Simulation summary

Crystal & Space group & Case & Method & Remark & Result & observed \\
\hline
Pb2HfTiO6 & Fm-3m & -0.75% biaxial strain in the (001) plane & vdW-DF & - & theoretical minimum direct band gap 2.659 eV & - \\
Sn$_2$GeC$_7$ & #44 & - & TPSS & - & average DOS within approximately ±0.2 eV of the Fermi level 0.132 states/eV per atom & - \\
4Hb-TaSe$_2$ & - & ε$_{biax}$ = -1.2% in the (0001) plane & PBE+D3(BJ) & - & volume per atom 20.4 A^3/atom & unstrained TaSe2 (P63/mmc): volume = 21.75 Å³/atom (diffraction) \\
GeSi$_5$ & #44 & +3% [001] uniaxial strain & DFT (PBE) & - & E$_{strain}$ 7.035 meV per atom; σ$_{uniaxial}$ (tensile > 0) 3.658 GPa & - \\
GeSSe & #1 & - & PET-OMat-S+D3(BJ) (machine-learned potential) & - & bulk modulus B$_0$ 22 GPa & - \\
In$_4$AsN$_3$ & #215 & +1.5% [001] uniaxial strain & DFT (PBE) & - & E$_{strain}$ 0.827 meV per atom; σ$_{uniaxial}$ (tensile > 0) 1.028 GPa & - \\
WMoIrPt & #25 & -1% [001] uniaxial strain & SCAN & - & volume per atom 14.4 A^3/atom & - \\
Sr$_2$Cu$_3$InO$_7$ & #47 & +2% [001] uniaxial strain & PET-MAD-S 1.6 (machine-learned potential) & - & E$_{strain}$ 2.343 meV per atom; σ$_{uniaxial}$ (tensile > 0) 2.996 GPa & - \\
TiSSe & #156 & - & PBE+D3(BJ) & - & volume per atom 19.4 A^3/atom & - \\
LiPt$_3$B & #191 & - & PET-OMat-S (machine-learned potential) & - & min. optical phonon freq. at Γ (imag. as negative) 45.27 1/cm & - \\
SrNiSnH & P4/nmm & +1.2% biaxial strain in the (100) plane & DFT-LDA & - & volume per atom 18.4 A^3/atom & - \\
TaMoC$_2$ & #123 & - & LAK & - & theoretical electronic band gap 0.00 eV & - \\
NbPtSi & F-43m & - & DFT (PBEsol) & - & elastic modulus C$_{44}$ 39.83 GPa; Hill-averaged Poisson ratio 0.422; isotropic aggregate V$_P$ 4.859 km s⁻¹; transverse sound velocity v$_t$ of the polycrystalline aggregate 1.781 km s⁻¹; Debye temperature (elastic) 231.9 K & - \\
WTe$_2$ & - & atomically thin sheet, in-plane uniaxial ε = -0.8%, ⊥ shortest lattice translation & DFT (PBEsol) & - & theoretical electronic band gap 1.27 eV & - \\
ScMn$_6$Ge$_6$ & #191 & +2% [1$\bar{1}$00] uniaxial strain & DFT (PBE) & - & magnetic moment 0.90 μ_B/atom & - \\
CsCu$_2$Cl$_3$ & #63 & - & r2SCAN meta-GGA & - & theoretical electronic band gap 2.31 eV & CsCu2Cl3 (Cmcm): optical gap = 4.33 eV (film, 90 K, optical absorption) \\
Ta$_2$SiGe & #47 & - & DFT-LDA & without LO-TO splitting & highest-frequency Γ mode without LO–TO splitting 365 1/cm & - \\
Sr4AuInN2 & Amm2, No. 38 & - & DFT (PBE) & - & average DOS within approximately ±0.2 eV of the Fermi level 0.286 states/eV per atom & - \\
NbO$_2$ & #12 & -4.5% [001] uniaxial strain & DFT (PBE) & doubtful: the average over energy may be far from the value at the Fermi level itself, and can even change the other way & average DOS within approximately ±0.4 eV of the Fermi level 0.320 states/eV per atom & - \\
SnPtS4 & - & sheet, +2.4% biaxial strain in its plane & DFT (PBEsol) & - & electron affinity (EA) 4.88 eV & - \\
SbIn$_2$Bi$_3$ & #187 & (10$\bar{1}$0)-plane biaxial strain: +3%, cell clamped out of plane & DFT (PBE) & - & mean biaxial stress (tension positive) 2.215 GPa & - \\
Ruddlesden-Popper Ba$_2$PbO$_4$ & - & - & CHGNet 0.3.0 (machine-learned potential) & - & volume per atom 18.5 A^3/atom & volume = 17.53 Å³/atom (diffraction) \\
γ-SnF$_2$ & - & - & MACE-MPA-0 (machine-learned potential) & - & volume per atom 20.4 A^3/atom & SnF2 (P212121): volume = 18.11 Å³/atom (diffraction) \\
NbSe$_2$ & - & atomically thin sheet & SevenNet-l3i5 (machine-learned potential) & without LO-TO splitting & highest-frequency Γ mode without LO–TO splitting 254 1/cm & - \\
PbTiO$_3$ & #38 & - & DFT (PBE) & - & volume per atom 13.0 A^3/atom & PbTiO3 (P4mm): volume = 12.62 Å³/atom (298 K, diffraction) \\
Sr$_4$N$_2$O & #139 & - & r2SCANh & - & theoretical minimum direct band gap 0.806 eV & - \\
KHAs2O6 & P21/c & +1.2% biaxial strain in the (100) plane & DFT (PBE) & - & volume per atom 14.4 A^3/atom & unstrained KHAs2O6 (P21/c): volume = 13.29 Å³/atom (293 K, diffraction) \\
GaN$_5$O$_{14}$ & #82 & ε$_{biax}$ = +3% in the (001) plane & rev-vdW-DF2 & - & volume per atom 12.9 A^3/atom & unstrained GaN5O14 (C2): volume = 12.78 Å³/atom (173 K, diffraction) \\
TiVSi4 & F222 & -2% biaxial strain in the (100) plane & DFT (PBEsol) & - & average DOS within approximately ±0.2 eV of the Fermi level 0.292 states/eV per atom; E$_{strain}$ 14.43 meV per atom; mean biaxial stress (tension positive) -9.273 GPa & - \\
RuPt$_2$NiSi$_4$ & #6 & - & r2SCAN meta-GGA & - & mean distance between the ruthenium site and the 10 closest atoms 2.594 angstrom & - \\
W2Hf3C5 & I-4m2 & - & DFT-LDA & - & volume per atom 14.0 A^3/atom & - \\
wurtzite CdS & #186 & under 4 GPa & GW (G0W0@PBE) & - & theoretical minimum direct band gap 2.087 eV & CdS (P63mc) at ambient pressure: band gap = 2.5 eV \\